First-principles data

With DFT-r2SCAN, we obtain for orthorhombic Re2CoRu intermetallic (#25) a cell volume per atom of 13.3 Å^3/atom.
Calculations on orthorhombic Ca2GePd4Sb (#31) with DFT-r2SCAN yield a cell volume per atom of 19.8 Å^3/atom.
With DFT-r2SCAN, we obtain for orthorhombic BSiTi (#62) a cell volume per atom of 10.8 Å^3/atom.
Calculations on tetragonal YRh4Si4 (yttrium rhodium silicide) (#139) with DFT-r2SCAN yield a cell volume per atom of 14.7 Å^3/atom.
Calculations on tetragonal SrFe2Se4 (strontium iron selenide) (#97) with r2SCAN+rVV10 yield a cell volume per atom of 25.5 Å^3/atom.
With DFT-PBE, we obtain for hexagonal YCo4B (yttrium cobalt boride) (#191) a cell volume per atom of 12.3 Å^3/atom. Experiment gives YCo4B (P6/mmm) a volume of 12.54 Å³/atom (diffraction).
Calculations on monoclinic Ra3BaCo4O12 (radium barium cobalt oxide) (#8) with r2SCAN+U yield a cell volume per atom of 13.3 Å^3/atom.
With DFT-PBE, we obtain for Ba2C2O (P-3m1) a cell volume per atom of 22.0 Å^3/atom.
Calculations on tetragonal OSeZr (#129) with r2SCAN+rVV10 yield a cell volume per atom of 17.0 Å^3/atom.
Calculations on orthorhombic NbRuGe (niobium ruthenium germanide) (#62) with DFT-r2SCAN yield a cell volume per atom of 15.5 Å^3/atom.
Calculations on trigonal BaCa3O8Si2 (#164) with DFT-r2SCAN yield a cell volume per atom of 13.7 Å^3/atom.
With DFT-r2SCAN, we obtain for hexagonal GdScTiB6 (gadolinium scandium titanium boride) (#183) a cell volume per atom of 10.2 Å^3/atom.
Calculations on triclinic Mn5Ti3O12 (manganese titanium oxide) (#1) with r2SCAN+U yield a cell volume per atom of 10.8 Å^3/atom.
Calculations on orthorhombic RbGd2F7 (rubidium gadolinium fluoride) (#65) with DFT-PBE yield a cell volume per atom of 18.8 Å^3/atom.
With r2SCAN+U, we obtain for MnFeO2(OH)2 (Fdd2) a cell volume per atom of 8.3 Å^3/atom.
With DFT-r2SCAN, we obtain for hexagonal Au7Cd intermetallic (#187) a cell volume per atom of 17.8 Å^3/atom.